Crystal	Symmetry	System	experiment	Theory	Remark	Result
PdAu₂Cu₅	P4/mmm	-	-	DFT-PBE	-	cell length a 3.916 Å; lattice parameter c 7.276 Å
Ga₂Al₂PSb₃	Pm	-	-	DFT-PBEsol	-	cell length a 6.932 Å; b-axis lattice constant 4.211 Å; lattice parameter c 7.297 Å; lattice angle β of the conventional cell 90.07 degrees
MnS	Fm-3m	Cr substituting for Mn, 25% Cr	-	DFT-PBEsol	not the ground state	cell length a 4.945 Å; average distance from the dopant site to its 6 nearest neighbors 2.473 Å; atomic volume change ΔΩ/Ω0 -0.291 %
Fe₂O₃	R3̄c	-	Fe2O3 (hematite, R-3c): density = 5.26 g/cm³ (specific gravity)	DFT-PBEsol	-	cell length a 4.698 Å; lattice parameter c 13.19 Å; density ρ 6.312 g/cm³; average nearest-neighbor distance ⟨dNN⟩ 1.867 Å; closest atom–atom distance 1.867 Å
rock-salt LuS	-	Zr at the Lu position, 1/16 substitution	-	DFT-PBEsol	-	cell length a 5.299 Å; average distance from the dopant site to its 6 nearest neighbors 2.647 Å; atomic volume change ΔΩ/Ω0 -0.443 %
Mn2Fe4CoNi	P4mm	-	-	DFT-r2SCAN	-	cell length a 2.836 Å; lattice parameter c 6.001 Å; density ρ 7.758 g/cm³; average nearest-neighbor distance ⟨dNN⟩ 2.469 Å; Co–neighbour distance averaged over the 8 closest atoms 2.478 Å; Ni–neighbour distance averaged over the 8 closest atoms 2.478 Å
GeSSe	Cc	-	-	DFT-PBEsol	-	cell length a 8.037 Å; b-axis lattice constant 8.108 Å; lattice parameter c 6.046 Å; lattice angle β of the conventional cell 129.9 degrees
SiO₂	Pna2₁	-	SiO2 (amorphous, fused quartz glass): density = 2.2 g/cm³ (293 K)	DFT-PBEsol	-	cell length a 5.092 Å; b-axis lattice constant 7.042 Å; lattice parameter c 5.040 Å; density ρ 2.208 g/cm³; average nearest-neighbor distance ⟨dNN⟩ 1.619 Å; closest atom–atom distance 1.618 Å
ordered Si₀.₅Ge₀.₂₅Sn₀.₂₅	P3m1	-	-	DFT-r2SCAN	-	cell length a 4.071 Å; lattice parameter c 6.748 Å
ordered AlP₀.₂₅As₀.₇₅	Amm2	Sn at the Al position (next to 2 As and 2 P), 1/32 substitution	-	DFT-r2SCAN	-	cell length a 3.988 Å; b-axis lattice constant 7.973 Å; lattice parameter c 11.27 Å; average distance from the dopant site to its 4 nearest neighbors 2.596 Å; atomic volume change ΔΩ/Ω0 0.613 %
NiAl5	C2/m	Ge substituting for Al (site 1 of 3), under +4.5% of biaxial strain in the (001) plane ({111} on the underlying cubic axes), 5% Ge	-	DFT-PBEsol	-	cell length a 4.927 Å; b-axis lattice constant 8.696 Å; lattice parameter c 4.582 Å; average distance from the dopant site to its 12 nearest neighbors 2.829 Å; atomic volume change ΔΩ/Ω0 0.025 %
ordered Hf₀.₂₅Ti₀.₇₅N	C2/m	-	-	DFT-PBE	-	cell length a 10.12 Å; b-axis lattice constant 3.066 Å; lattice parameter c 5.327 Å; density ρ 7.708 g/cm³; average nearest-neighbor distance ⟨dNN⟩ 2.123 Å; lattice angle β of the conventional cell 99.88 degrees
PdTe₂	Pa3̄	-	PdTe2 (CdI2 type, P-3m1): density = 8.29 g/cm³ (polycrystal)	DFT-r2SCAN	-	cell length a 6.669 Å; density ρ 8.098 g/cm³; average nearest-neighbor distance ⟨dNN⟩ 2.762 Å; closest atom–atom distance 2.762 Å
VAl	P4/mmm	-	-	DFT-PBE	-	cell length a 2.673 Å; lattice parameter c 4.019 Å
AlP	I-4m2	under -0.8% of biaxial strain in the (001) plane	-	DFT-PBE	-	cell length a 3.866 Å; lattice parameter c 5.545 Å
Ag₅PS₄Cl₂	Amm2	-	a = 7.44, b = 11.17, c = 6.3 Å (single crystal, 296 K, single-crystal X-ray diffraction, on the paper's own axes)	DFT-PBE	-	cell length a 7.447 Å; b-axis lattice constant 11.23 Å; lattice parameter c 6.354 Å; density ρ 4.808 g/cm³; average nearest-neighbor distance ⟨dNN⟩ 2.352 Å; Cl–neighbour distance averaged over the 3 closest atoms 2.635 Å
marcasite-type FeP₂	Pnnm	-	a = 4.99 Å (oP6, on the paper's own axes), density = 5.107 g/cm³ (loellingite, 298 K)	DFT-PBEsol	-	cell length a 4.936 Å; b-axis lattice constant 5.600 Å; lattice parameter c 2.694 Å; density ρ 5.253 g/cm³; average nearest-neighbor distance ⟨dNN⟩ 2.221 Å; closest atom–atom distance 2.221 Å
ThSi	P6₃/mmc	-	-	DFT-r2SCAN	-	cell length a 5.091 Å; lattice parameter c 6.035 Å
ordered Ta₀.₇₅Nb₀.₂₅C	Cmmm	Pb at the Ta position (site 2 of 2), 1/12 substitution	-	DFT-r2SCAN	-	cell length a 6.383 Å; b-axis lattice constant 9.008 Å; lattice parameter c 3.180 Å; average distance from the dopant site to its 6 nearest neighbors 2.337 Å; atomic volume change ΔΩ/Ω0 2.564 %
1T-HfSe₂	P3̄m1	Nb at the Hf position, 1/9 substitution	-	PBE+D3(BJ)	-	cell length a 3.681 Å; lattice parameter c 6.077 Å; average distance from the dopant site to its 6 nearest neighbors 2.620 Å; atomic volume change ΔΩ/Ω0 -2.178 %
W₃MoSe₄Te₄	Cm	Sb at the Te position (site 1 of 4), with 12.5% antimony	-	PBE+D3(BJ)	-	cell length a 27.34 Å; b-axis lattice constant 3.371 Å; lattice parameter c 5.846 Å; average distance from the dopant site to its 3 nearest neighbors 2.773 Å; atomic volume change ΔΩ/Ω0 -0.651 %
δ-AuSn	P63/mmc	Cd substituting for Sn, 1 in 16	-	DFT-PBE	-	cell length a 4.392 Å; lattice parameter c 5.658 Å; average distance from the dopant site to its 6 nearest neighbors 2.911 Å; atomic volume change ΔΩ/Ω0 -0.544 %
InCu₃O₂	R3̄m	P at the O position, 1/8 substitution	-	DFT-PBE	-	cell length a 5.987 Å; lattice parameter c 9.950 Å; average distance from the dopant site to its 3 nearest neighbors 2.173 Å; atomic volume change ΔΩ/Ω0 3.067 %
ordered GeS₀.₅Te₀.₅	Cm	-	-	DFT-PBEsol	-	cell length a 7.141 Å; b-axis lattice constant 3.979 Å; lattice parameter c 13.09 Å
GeSe₂	P3̄m1	-	-	rev-vdW-DF2	-	cell length a 3.624 Å; lattice parameter c 6.052 Å
Fe3C2	I4/mmm	-	-	DFT-PBE	-	cell length a 2.814 Å; lattice parameter c 11.58 Å; density ρ 6.940 g/cm³; average nearest-neighbor distance ⟨dNN⟩ 1.886 Å; closest atom–atom distance 1.861 Å
rhombohedral Sb	R3̄m	-	a = 4.3, c = 11.252 Å (A7, alpha-arsenic type), density = 6.684 g/cm³ (hexagonal, 298 K)	DFT-PBEsol	-	cell length a 4.325 Å; lattice parameter c 11.04 Å; density ρ 6.784 g/cm³; average nearest-neighbor distance ⟨dNN⟩ 2.933 Å; closest atom–atom distance 2.933 Å
TaMoCo₆	P6̄m2	-	-	DFT-PBEsol	-	cell length a 5.069 Å; lattice parameter c 4.063 Å
ordered Hg₀.₅Zn₀.₅S	P3m1	As at the S position (site 1 of 6), 1/18 substitution	-	DFT-r2SCAN	-	cell length a 3.968 Å; lattice parameter c 20.01 Å; average distance from the dopant site to its 4 nearest neighbors 2.492 Å; atomic volume change ΔΩ/Ω0 0.563 %
rutile SnO₂	-	B at the Sn position, 1/8 substitution	-	DFT-r2SCAN	-	cell length a 4.803 Å; lattice parameter c 3.126 Å; average distance from the dopant site to its 6 nearest neighbors 2.095 Å; atomic volume change ΔΩ/Ω0 -1.048 %
BaSc4Si3	P4/mmm	Mn substituting for Sc, 6.25% Mn	-	DFT-PBE	-	cell length a 4.580 Å; lattice parameter c 8.983 Å; average distance from the dopant site to its 9 nearest neighbors 2.964 Å; atomic volume change ΔΩ/Ω0 -1.214 %
CV2	Pbcn	-	a = 4.57, b = 5.742, c = 5.026 Å (diffraction, on the paper's own axes); CV2 (hexagonal close-packed, P63/mmc): density = 5.665 g/cm³	DFT-PBE	-	cell length a 4.546 Å; b-axis lattice constant 5.729 Å; lattice parameter c 5.028 Å; density ρ 5.777 g/cm³; average nearest-neighbor distance ⟨dNN⟩ 2.008 Å; closest atom–atom distance 2.008 Å